Calculated properties

We ran GFN1-xTB (tight binding) on CoNiSi4 (space group P4/mmm, #123) (under biaxial strain of -2% in the (001) plane) (remark: without LO-TO splitting) and found that its maximum zone-center phonon frequency (no LO-TO splitting) is 370 1/cm.

When AlGa3P4 (space group P-43m) is calculated with GFN1-xTB (tight binding) (remark: without LO-TO splitting), the maximum zone-center phonon frequency (no LO-TO splitting) is 362 1/cm.

Experiment gives CdS (F-43m) a highest zone-centre phonon of 246 cm⁻¹ (film, 4.1 nm, 100 K, in situ resonant Raman). We ran DFT-PBEsol on wurtzite CdS (space group P6_3mc, #186) (under biaxial strain of +1% in the (10-10) plane) (remark: without LO-TO splitting) and found that its maximum zone-center phonon frequency (no LO-TO splitting) is 292 1/cm.

We ran PBE+D3(BJ) on HfF2I2 (space group Cmmm, #65) (under an applied pressure of 1.5 GPa) (remark: without LO-TO splitting) and found that its maximum zone-center phonon frequency (no LO-TO splitting) is 467 1/cm.

When TaW2 (space group Fmmm, #69) (under biaxial strain of -1.2% in the (001) plane) is calculated with DFT-PBE (remark: without LO-TO splitting), the maximum zone-center phonon frequency (no LO-TO splitting) is 188 1/cm.

When ZrN (space group F-43m, #216) (in the unit cell of NbN) is calculated with DFT-PBE (remark: without LO-TO splitting), the maximum zone-center phonon frequency (no LO-TO splitting) is 582 1/cm.

We ran SevenNet-0 (machine-learned potential) on K3LaI6 (space group Fm-3m, #225) (remark: without LO-TO splitting) and found that its maximum zone-center phonon frequency (no LO-TO splitting) is 128 1/cm.

We ran DFT-r2SCAN on GaAl2Sb2As (space group P3m1, #156) (under biaxial strain of +3% in the (10-10) plane) (remark: without LO-TO splitting) and found that its maximum zone-center phonon frequency (no LO-TO splitting) is 335 1/cm.

When L10 NiFe (under an applied pressure of 1.5 GPa) is calculated with DFT-PBEsol (remark: without LO-TO splitting), the maximum zone-center phonon frequency (no LO-TO splitting) is 304 1/cm.

When YSc2In2N5 (space group Immm, #71) (under biaxial strain of +1.6% in the (001) plane) is calculated with DFT-r2SCAN (remark: without LO-TO splitting), the maximum zone-center phonon frequency (no LO-TO splitting) is 596 1/cm.

When BaI2 (space group Fm-3m, #225) is calculated with DFT-PBEsol (remark: without LO-TO splitting), the maximum zone-center phonon frequency (no LO-TO splitting) is 81 1/cm.

We ran DFT-PBEsol on Fe2CoNi (space group P4/mmm, #123) (remark: without LO-TO splitting) and found that its maximum zone-center phonon frequency (no LO-TO splitting) is 262 1/cm.

We ran PET-MAD-S 1.6 (machine-learned potential) on Pb2CuWS6 (space group I4/m, #87) (remark: without LO-TO splitting) and found that its maximum zone-center phonon frequency (no LO-TO splitting) is 418 1/cm.

When a 2D slab of ZrSe2 (uniaxially strained in-plane by +3%, normal to a shortest lattice vector) is calculated with PET-MAD-S 1.6+D3(BJ) (machine-learned potential) (remark: without LO-TO splitting), the maximum zone-center phonon frequency (no LO-TO splitting) is 250 1/cm.

We ran DFT-r2SCAN on ordered Ga0.25In0.75N (space group P-43m, #215) (remark: without LO-TO splitting) and found that its maximum zone-center phonon frequency (no LO-TO splitting) is 611 1/cm.

We ran MACE-MPA-0+D3(BJ) (machine-learned potential) on Al4PAs2Sb (space group P3m1) (remark: without LO-TO splitting) and found that its maximum zone-center phonon frequency (no LO-TO splitting) is 439 1/cm.

When NiNaF3 (space group Pm-3m) is calculated with DFT-PBEsol (remark: doubtful; without LO-TO splitting), the maximum zone-center phonon frequency (no LO-TO splitting) is 528 1/cm.

When LuGaAl2O6 (space group Cm, #8) is calculated with MACE-MPA-0 (machine-learned potential) (remark: without LO-TO splitting), the maximum zone-center phonon frequency (no LO-TO splitting) is 776 1/cm.

When a 2D slab of Ca2CuO2Br2 (biaxial in-plane strain ε = +2.4%) is calculated with DFT-r2SCAN (remark: without LO-TO splitting), the maximum zone-center phonon frequency (no LO-TO splitting) is 543 1/cm.

We ran DFT-PBEsol on ordered TlCl0.5I0.5 (space group Amm2, #38) (remark: without LO-TO splitting) and found that its maximum zone-center phonon frequency (no LO-TO splitting) is 111 1/cm.

We ran DFT-PBE on ordered GeS0.5Se1.5 (space group C2, #5) (uniaxial strain ∥ [001]: +1.6%, transverse dimensions constant) (remark: without LO-TO splitting) and found that its maximum zone-center phonon frequency (no LO-TO splitting) is 343 1/cm.

When HgSnS2 (space group P4/mmm, #123) is calculated with PW91 (remark: without LO-TO splitting), the maximum zone-center phonon frequency (no LO-TO splitting) is 195 1/cm.

When ordered AlSb0.5As0.5 (space group P-4m2, #115) is calculated with DFT-PBE (remark: without LO-TO splitting), the maximum zone-center phonon frequency (no LO-TO splitting) is 349 1/cm.

In experiments on unstrained CoSi (P213), the highest zone-centre phonon is 420 cm⁻¹ (single crystal, infrared reflectivity). We ran PET-OMAD-S (machine-learned potential) on B20 CoSi ((001) biaxial strain, ε∥ = +1%, ε⊥ = 0) (remark: without LO-TO splitting) and found that its maximum zone-center phonon frequency (no LO-TO splitting) is 422 1/cm.